Calculated properties

## ordered Hf0.25Ti0.25Zr0.5S1.5Se0.5 in Cm, no. 8
HSE06+D3 results
ρ_calc: 4.586 g/cm^3
⟨dNN⟩: 2.498 Å
lattice parameter along the a axis: 12.13 Å
lattice constant b: 7.236 Å
c-axis lattice parameter: 8.708 Å
conventional unit cell angle β: 134.0 degrees

## NaLiCuPS4 in I-4, no. 82
PET-OMAD-S+D3(BJ) (machine-learned potential) results
remark: doubtful: it relaxed to a cell whose proportions differ from the given one's by over 8%
G_VRH: 17.02 GPa
VRH Young's modulus: 45.24 GPa
elastic constant C11: 87.10 GPa
elastic constant C12: 41.82 GPa
elastic constant C13: 39.03 GPa
elastic constant C33: 38.05 GPa

## BaSrAgBi in F-43m, at 2 GPa
r2SCAN meta-GGA results
lattice parameter along the a axis: 8.082 Å
ρ_calc: 6.817 g/cm^3
⟨dNN⟩: 3.500 Å
smallest first-neighbour distance of barium: 3.500 Å
maximum distance from Ba to its first-shell neighbors: 3.500 Å
volume change: -5.444 %

## MgTiTa intermetallic in P4/nmm, no. 129
HSE12s results
electronic density of states near the Fermi level (within about 0.2 eV): 0.643 states/eV per atom

## calcium ruthenium germanide (CaRu2Ge2) in I4/mmm, no. 139
DFT-LDA results
calculated electronic band gap: 0.0 eV

## Pb2Si3C4Ge in R3m, at 6 GPa
HSE06 hybrid DFT results
calculated electronic band gap: 0.0 eV

## SrCaMgAsP in Cmc21, no. 36
DFT-LDA results
harmonic average of the effective mass of holes over crystal directions: 0.329 m0

## NiCuAl intermetallic in Imma, no. 74
HSE06 hybrid DFT results
calculated electronic band gap: 0.0 eV

## Zr2NbPd intermetallic in P4/mmm, no. 123
SCAN results
atomic volume: 19 Å³ per atom

## Sr2MgIn3 intermetallic in Cm, no. 8
r2SCAN meta-GGA results
E_form: -0.5 eV atom⁻¹

## PtAu2Al intermetallic in I4/mcm, no. 140
MACE-MPA-0 (machine-learned potential) results
Γ-point frequency of the computational cell's topmost phonon branch: 270.0 cm^-1

## magnesium telluride in P4/nmm, no. 129
HSE06+D3 results
calculated electronic band gap: 2.7 eV
measured: MgTe (phase not stated): band gap = 3.49 eV

## KRbAgRhF6 in F-43m, no. 216
DFT-LDA results
remark: doubtful: it includes the strain energy of another functional's geometry
Rb2AgRhF6–K2AgRhF6 mixing energy (Fm-3m endmembers as reference): 0.462 meV/atom

## 2H-niobium disulfide
rVV10 results
frequency of the lowest Γ-point optical mode (negative values denote imaginary frequencies): 32.36 cm^-1

## SrPbCdO2Br2 in Cm
HSEsol results
calculated electronic band gap: 3.7 eV

## AgNi2Au2Sn in Imm2
r2SCAN meta-GGA results
ρ_calc: 12.36 g/cm^3
⟨dNN⟩: 2.616 Å
lattice parameter along the a axis: 5.116 Å
lattice constant b: 5.583 Å
c-axis lattice parameter: 6.944 Å
average nearest-neighbor distance around Ni (CN = 6): 2.565 Å

## cesium lutetium sulfide (CsLuS2) in R-3m, no. 166
SevenNet-0+D3(BJ) (machine-learned potential) results
atomic volume: 27 Å³ per atom

## CsCl-type ruthenium monosilicide in Pm-3m, no. 221, +1.12% shear strain between [110] and [001]
PET-OMAD-S (machine-learned potential) results
remark: without LO-TO splitting
highest Γ-point phonon frequency: 254 cm^-1

## calcium scandium hafnium oxide (CaSc2HfO6) in R-3, no. 148
DFT (PBEsol) results
bulk modulus: 109 GPa

## indium bismuth selenide (In2Bi2Se5) in P-3m1, no. 164, -3% biaxial strain in the (0001) plane
HSE06+D3(BJ) results
atomic volume: 25 Å³ per atom

## Sc2ZrIn intermetallic in P4/mmm, no. 123
DFT-LDA results
bulk modulus: 82 GPa

## NiAu4In intermetallic in P4/mmm, no. 123
HSE06 hybrid DFT results
remark: doubtful
electronic density of states near the Fermi level (within about 0.2 eV): 0.317 states/eV per atom

## AgAl5 intermetallic in Pmmm, no. 47
DFT (PBEsol) results
bulk modulus: 88 GPa

## scandium indium gallium nitride (ScInGaN3) in P3m1, no. 156, +1.5% uniaxial strain along [0001], other dimensions held
MACE-MPA-0 (machine-learned potential) results
E(ε) − E(0): 2.797 meV/atom
stress along the uniaxial loading direction (positive for tension): 5.235 GPa

## tungsten aluminum oxide (WAlO4) in C2/m, no. 12
HSE06 hybrid DFT results
lattice parameter along the a axis: 9.097 Å
lattice constant b: 5.707 Å
c-axis lattice parameter: 4.552 Å
ρ_calc: 7.730 g/cm^3
⟨dNN⟩: 1.897 Å
conventional unit cell angle β: 92.38 degrees
measured: a = 9.069, b = 5.705, c = 4.541 Å (X-ray diffraction, on the paper's own axes), density = 7.69 g/cm³ (single crystal)

## potassium hafnium oxide (KHfO3) in C2/m, no. 12
DFT (PBEsol) results
calculated direct gap Eg,dir: 3.763 eV

## magnesium boron nitride in P4/mmm, no. 123, +1% biaxial strain in the (001) plane
DFT (PBEsol) results
E(ε) − E(0): 1.737 meV/atom
mean biaxial stress (tension positive): 2.646 GPa

## ordered In0.2Sc0.2Al0.6N in R3m, no. 160, +1.2% uniaxial strain along [0001]
DFT (PBEsol) results
remark: without LO-TO splitting
highest Γ-point phonon frequency: 793 cm^-1

## potassium sodium gallium iodide (K2NaGaI4) in P2/m, no. 10
vdW-DF3-opt1 results
calculated electronic band gap: 3.0 eV

## fluorine in P63/m, no. 176, at 1 GPa
rVV10 results
frequency of the lowest Γ-point optical mode (negative values denote imaginary frequencies): -72.46 cm^-1

## Ga2Al2BAs5 in R3m, no. 160
PET-OMat-S+D3(BJ) (machine-learned potential) results
G_VRH: 43.23 GPa
VRH Young's modulus: 109.4 GPa
elastic constant C11: 137.3 GPa
elastic constant C12: 48.36 GPa
elastic constant C13: 40.49 GPa
elastic constant C33: 168.4 GPa

## yttrium scandium sulfide (Y3ScS4) in Pm-3m, no. 221
HSE06 hybrid DFT results
remark: doubtful: it includes the strain energy of another functional's geometry
E_form: -2.1 eV atom⁻¹